Computed values

crystal & symmetry & system & theory & result & measured \\
\hline
Bi3InSe6 & Pm & - & HSE06 & calculated direct band gap 1.31 eV & - \\
Mn$_2$TiO$_6$ & #162 & - & r2SCAN+U & calculated direct band gap 1.93 eV & - \\
cubic antiperovskite Sr$_3$PN & - & - & HSE06 & calculated direct band gap 1.30 eV & - \\
YSc$_3$O$_6$ & #11 & - & HSE06 & calculated direct band gap 4.27 eV & - \\
Cs2NaAl3F12 & R-3m & - & HSE06 & calculated direct band gap 9.48 eV & - \\
Lu3AlO6 & R-3 & - & HSE06 & calculated direct band gap 6.31 eV & - \\
ScVO$_3$ & #73 & - & HSE06 & calculated direct band gap 2.54 eV; mass per unit volume 4.32 g/cc; signed distance to the hull of all other phases (positive above) 11 meV per atom & - \\
As4S3 & Pnma & - & HSE06+D3 & calculated direct band gap 2.62 eV; mass per unit volume 3.92 g/cc; signed distance to the hull of all other phases (positive above) 36 meV per atom & density 3.58 g/cm³ (dimorphite, measured density) \\
Ga4GeSb2Se & I-4 & - & HSE06 & calculated direct band gap 0.82 eV; calculated electronic band gap E$_g$ with SOC included 0.65 eV & - \\
AgFe$_2$AlTe$_4$ & #121 & - & HSE06 & calculated direct band gap 2.26 eV & - \\
zincblende boron phosphide & #216 & - & HSE06 & calculated direct band gap 4.34 eV & BP (F-43m): smallest direct gap 4.25 eV (film, photo- and electroreflectance) \\
stannite CuZn$_2$GaSe$_4$ & #121 & - & HSE06 & calculated direct band gap 1.76 eV; calculated electronic band gap E$_g$ with SOC included 1.68 eV; mass per unit volume 5.31 g/cc; signed distance to the hull of all other phases (positive above) 3 meV per atom & - \\
BaGa$_2$SiS$_6$ & #1 & spin polarization neglected & HSE06 & calculated direct band gap 3.86 eV; mass per unit volume 3.52 g/cc & BaGa2SiS6 (trigonal, R3): band gap 3.75 eV, density 3.622 g/cm³ (calculated from lattice parameters, X-ray) \\
Lu6WO12 & R-3 & - & HSE06 & calculated direct band gap 4.42 eV & - \\
ludwigite-type Ni$_2$FeO$_2$(BO$_3$) & - & - & r2SCAN+U & calculated direct band gap 1.93 eV & - \\
Cr3MoO6 & R3 & - & r2SCAN+U+rVV10 & calculated direct band gap 2.91 eV & - \\
Na$_2$CaI$_4$ & #65 & - & HSE06 & calculated direct band gap 4.96 eV; calculated electronic band gap E$_g$ with SOC included 4.60 eV & - \\
Ti$_2$Si$_2$O$_7$ & #12 & - & HSE06 & calculated direct band gap 3.18 eV; mass per unit volume 3.62 g/cc; signed distance to the hull of all other phases (positive above) 22 meV per atom & - \\
SrZn$_2$O$_3$ & #71 & - & HSE06 & calculated direct band gap 3.70 eV & - \\
Bi$_2$Ge$_3$Se$_6$ & #166 & - & HSE06 & calculated direct band gap 0.64 eV; calculated electronic band gap E$_g$ with SOC included 0.26 eV & - \\
Ba$_3$RuO$_6$ & #14 & - & HSE06 & calculated direct band gap 1.33 eV & - \\
NH$_4$Fe(SO$_4$)$_2$ & #146 & - & r2SCAN+U+rVV10 & calculated direct band gap 2.63 eV & - \\
Cu$_2$CdGeTe$_2$S$_2$ & #5 & - & HSE06 & calculated direct band gap 1.04 eV; calculated electronic band gap E$_g$ with SOC included 0.96 eV & - \\
PbSnO4 & Cmmm & - & HSE06 & calculated direct band gap 1.24 eV & - \\
rocksalt strontium polonide & - & - & HSE06 & calculated direct band gap 2.33 eV & - \\
BaZn(BO$_3$)F & #174 & - & HSE06 & calculated direct band gap 6.10 eV & - \\
brannerite-type MgV2O6 & C2/m & - & HSE06 & calculated direct band gap 4.17 eV & - \\
Zn3Ta2O8 & C2/c & - & HSE06 & calculated direct band gap 5.46 eV; calculated electronic band gap E$_g$ with SOC included 5.46 eV & band gap 4.5 eV (powder, UV-Vis diffuse reflectance) \\
rocksalt barium sulphide & #225 & - & HSE06 & calculated direct band gap 3.25 eV & smallest direct gap 3.94 eV (NaCl structure, 2 K, at X) \\
Mg$_2$Cd$_3$TeS$_4$ & #4 & - & HSE06 & calculated direct band gap 2.74 eV & - \\
Rb$_2$NaP & #194 & - & HSE06 & calculated direct band gap 0.90 eV & - \\
arsenopyrite-type RuSbTe & P21/c & - & HSE06 & calculated direct band gap 1.27 eV; calculated electronic band gap E$_g$ with SOC included 1.06 eV & band gap 0.5 eV, band gap 0.5 eV (thermal gap, from data above 500 K, resistivity vs temperature) \\